Benchmark for akimotoite (MgSiO3)

Longitudinal speed of sound: calculated: r2SCAN 10.1 km/s; PBEsol 9.901 km/s; PET-OMat-S (machine-learned potential) 9.701 km/s; PBE 9.675 km/s; PET-MAD-S 1.6+D3(BJ) (machine-learned potential) 10.08 km/s; LDA 10.05 km/s; SevenNet-0 (machine-learned potential) 9.455 km/s; PET-OMAD-S (machine-learned potential) 9.815 km/s; PET-MAD-S 1.6 (machine-learned potential) 9.982 km/s; rigid-ion Morse (force field) 9.002 km/s | measured: 10.1 km/s (akimotoite); 10.01 km/s (Brillouin scattering); 10.11 km/s (ilmenite, 298 K, isotropic aggregate (VRH))
Poisson's ratio: calculated: PBE0 0.242; LDA 0.243; r2SCAN+D3 0.238; PBEsol 0.242; r2SCAN0 0.239; MS2 0.238; revPBE+D3 0.237; PBE 0.242; r2SCAN+rVV10 0.239; vdW-DF-cx 0.239; HSE06 0.242; PET-OMat-S (machine-learned potential) 0.24; PBE+D3 0.241; r2SCAN 0.238 | measured: 0.24 (akimotoite)
Lattice constant c: calculated: HSE06 13.56 Å; optB86b-vdW 13.62 Å; HSEsol 13.47 Å; PBE 13.72 Å; optB88-vdW 13.63 Å; PBE0 13.56 Å; r2SCAN0 13.47 Å; PBEsol 13.58 Å; AM05 13.62 Å; vdW-DF3-opt2 13.6 Å; revPBE+D3 13.56 Å; HSE06+D3 13.42 Å; r2SCAN 13.54 Å; LDA 13.43 Å | measured: 13.52 Å (ilmenite); 13.56 Å (ilmenite, hexagonal setting, powder X-ray diffraction); 13.566 Å (akimotoite, 298 K); 13.559 Å (ilmenite type)
Shear modulus: calculated: r2SCAN+D3 138 GPa; r2SCAN 134 GPa; optB86b-vdW 125 GPa; SevenNet-0 (machine-learned potential) 109.9 GPa; PBE0 133 GPa; PBE 117 GPa; LDA 133.7 GPa; PET-OMAD-S (machine-learned potential) 124.7 GPa; MACE-MPA-0 (machine-learned potential) 116.6 GPa; vdW-DF2 110 GPa; revPBE+D3 127 GPa; AM05 124 GPa; PBEsol 125.8 GPa; HSE06 133 GPa | measured: 132 GPa (ilmenite structure, 298 K, isotropic average)
Formation energy: calculated: PBEsol -2.868 eV/atom; PBE0 -2.834 eV/atom; r2SCAN -2.96 eV/atom; HSE06 -2.825 eV/atom; SevenNet-l3i5+D3(BJ) (machine-learned potential) -2.812 eV/atom; revPBE+D3 -2.745 eV/atom; optB88-vdW -2.947 eV/atom; PBE -2.683 eV/atom; r2SCAN+D3 -3.02 eV/atom; r2SCANh -2.987 eV/atom; LDA -3.157 eV/atom; r2SCAN0 -3.025 eV/atom; revTPSS -2.812 eV/atom; r2SCAN+D3(BJ) -3.068 eV/atom | measured: -1490 kJ/mol, or -3.0875 eV/atom (formation enthalpy, ilmenite, 298 K)
C13: calculated: RPBE 59.3 GPa; HSEsol 86.8 GPa; LDA 88.28 GPa; HSE06 80.5 GPa; PBE0 80.6 GPa; vdW-DF3-opt2 77.4 GPa; revTPSS 78.5 GPa; PBEsol 80.2 GPa; vdW-DF2 62.3 GPa; r2SCAN0 87.9 GPa; PBE 68.57 GPa; rigid-ion Morse (force field) 81.88 GPa; r2SCAN 80.8 GPa; SevenNet-0 (machine-learned potential) 64.05 GPa | measured: 70 GPa (ilmenite, single crystal); 78 GPa (single crystal, Brillouin spectroscopy at room conditions)